DFT results

crystal & space group & case & experiment & theory & remark & result \\
\hline
Nb3Ru6AlAg2 & Immm & - & - & TM & doubtful: the average over energy may be far from the value at the Fermi level itself, and can even change the other way & electronic density of states near the Fermi level (within about 0.4 eV) 0.861 states/eV per atom \\
MnRhAsO & Pmmn, no. 59 & spiral magnetic structure, 90° turn angle & - & PBEsol & - & electronic density of states near the Fermi level (within about 0.4 eV) 0.466 states/eV per atom; largest local magnetic moment (spin contribution) 3.827 μ_B; ΔE vs. the calculation with initially parallel spins -37.90 meV per Mn atom \\
Zr4Ta4SiGe3 & Pm & on the lattice of Zr4Mo4SiGe3 & - & HISS & - & electronic density of states near the Fermi level (within about 0.4 eV) 0.373 states/eV per atom \\
La3Ni2O6 & I4/mmm & -1.2% biaxial strain in the (001) plane & - & GAM & - & electronic density of states near the Fermi level (within about 0.4 eV) 0.512 states/eV per atom \\
Mn$_2$Ga$_5$ & P4/mbm, no. 127 & - & ordered moment 1.777 μB (for Mn, neutron diffraction) & r2SCAN & - & electronic density of states near the Fermi level (within about 0.4 eV) 0.368 states/eV per atom; degree of spin polarisation around E$_F$ 9.79 %; largest local magnetic moment (spin contribution) 2.943 μ_B \\
Zn$_2$Ta$_3$O$_8$ & C2/m, no. 12 & - & - & LDA & - & electronic density of states near the Fermi level (within about 0.4 eV) 0.312 states/eV per atom \\
Fe$_{13}$Ni & Amm2, no. 38 & - & - & r2SCAN & doubtful: it relaxed to a cell whose proportions differ from the given one's by over 8% & electronic density of states near the Fermi level (within about 0.4 eV) 0.747 states/eV per atom; degree of spin polarisation around E$_F$ -65.05 %; largest local magnetic moment (spin contribution) 2.925 μ_B \\
L10 MnPd & P4/mmm, no. 123 & - & MnPd (CuAuI type, P4/mmm): ordered moment 4.4 μB (for Mn, 298 K, neutron diffraction) & rSCAN & - & electronic density of states near the Fermi level (within about 0.4 eV) 0.332 states/eV per atom; largest local magnetic moment (spin contribution) 4.127 μ_B \\
Hf$_4$InC$_3$ & P6$_3$/mmc, no. 194 & - & - & HSE06 & - & electronic density of states near the Fermi level (within about 0.4 eV) 0.177 states/eV per atom \\
MnNi2 & Pnma & - & - & r2SCAN & - & electronic density of states near the Fermi level (within about 0.4 eV) 0.802 states/eV per atom; degree of spin polarisation around E$_F$ -10.10 %; largest local magnetic moment (spin contribution) 3.642 μ_B \\
Ni$_7$PtSn$_8$ & P$\bar{3}$m1, no. 164 & -0.75% [1$\bar{1}$00] uniaxial strain & - & SOGGA & - & electronic density of states near the Fermi level (within about 0.4 eV) 0.467 states/eV per atom \\
Nb$_2$W$_2$CN$_2$ & C2, no. 5 & Imm2 configuration & - & r2SCAN+SOC & - & electronic density of states near the Fermi level (within about 0.4 eV) 0.357 states/eV per atom \\
ordered Hf$_{0.5}$Zr$_{0.5}$W$_2$MoC$_3$ & Pm, no. 6 & - & - & r2SCAN & - & electronic density of states near the Fermi level (within about 0.4 eV) 0.398 states/eV per atom \\
ordered Hf$_{0.25}$Zr$_{0.5}$Ti$_{0.25}$Te$_2$ & P2/m, no. 10 & at 4 GPa & - & HSE06+D3(BJ) & - & electronic density of states near the Fermi level (within about 0.4 eV) 0.243 states/eV per atom \\
BeCu$_2$PbSe$_4$ & Fmm2, no. 42 & - & - & r2SCAN & - & electronic density of states near the Fermi level (within about 0.4 eV) 0.440 states/eV per atom \\
LiZrPdAl & P-43m & - & - & r2SCAN+rVV10 & - & electronic density of states near the Fermi level (within about 0.4 eV) 0.275 states/eV per atom \\
Y$_4$CoRhPd & P2/m, no. 10 & - & - & vdW-DF-cx & - & electronic density of states near the Fermi level (within about 0.4 eV) 0.613 states/eV per atom \\
Pt$_4$AuNi$_5$ & P4/mmm, no. 123 & ISPIN = 1 & - & optB86b-vdW & - & electronic density of states near the Fermi level (within about 0.4 eV) 1.704 states/eV per atom \\
SrCaFeGeO$_6$ & P4/nmm, no. 129 & - & - & r2SCAN & - & electronic density of states near the Fermi level (within about 0.4 eV) 0.091 states/eV per atom; degree of spin polarisation around E$_F$ 50.99 %; largest local magnetic moment (spin contribution) 3.373 μ_B; energy relative to the F$\bar{4}$3m ordering -20.99 meV per atom \\
InSb$_4$Te$_7$ & P$\bar{3}$m1, no. 164 & +1.6% isotropic strain within the (0001) plane & - & PBEsol & - & electronic density of states near the Fermi level (within about 0.4 eV) 0.272 states/eV per atom \\
HfMnRhFe & P4$_2$22, no. 93 & - & - & PBEsol & - & electronic density of states near the Fermi level (within about 0.4 eV) 0.877 states/eV per atom; degree of spin polarisation around E$_F$ 47.81 %; largest local magnetic moment (spin contribution) 3.173 μ_B; energy relative to the F$\bar{4}$3m ordering 32.12 meV per atom \\
CrGaAl$_2$ & I4/mmm, no. 139 & - & - & LDA & - & electronic density of states near the Fermi level (within about 0.4 eV) 0.377 states/eV per atom; largest local magnetic moment (spin contribution) 1.672 μ_B \\
Ba$_3$RuFe$_2$S$_9$ & P$\bar{3}$m1, no. 164 & - & - & HSE06 & - & electronic density of states near the Fermi level (within about 0.4 eV) 0.298 states/eV per atom; degree of spin polarisation around E$_F$ -44.35 %; largest local magnetic moment (spin contribution) 3.937 μ_B \\
SrIr$_2$In$_9$ & P6/mmm, no. 191 & -2.4% isotropic strain within the (11$\bar{2}$0) plane & - & SG4 & - & electronic density of states near the Fermi level (within about 0.4 eV) 0.317 states/eV per atom \\